Benchmark for ZrNi5 (F-43m)

Lattice constant a: calculated: LDA 6.54 Å | expt.: 6.707 Å (AuBe5 type, powder)
Formation energy: calculated: MACE-MPA-0 (machine-learned potential) -0.316 eV/atom; PBEsol -0.341 eV/atom; LDA -0.356 eV/atom; r2SCAN+rVV10 -0.291 eV/atom | expt.: -210 kJ/mol, or -0.362 eV per atom (formation enthalpy); -209.9 kJ/mol, or -0.3625 eV/atom (formation enthalpy, powder, calorimetry)
Band gap: calculated: LDA 0.00 eV; PBEsol 0.00 eV; PBE 0.00 eV; r2SCAN+rVV10 0.00 eV; LDA (VWN) 0.00 eV | expt.: 0 eV (AuBe5 type, a metal, no gap)